Cs2HAsO4·2H2O (P21/c): calculated and measured properties

Volume. Experiment gives 14.18 Å³/atom (100 K, diffraction). Calculations give 14.39 Å³/atom with r²SCAN and 13.92 Å³/atom with r²SCAN+rVV10.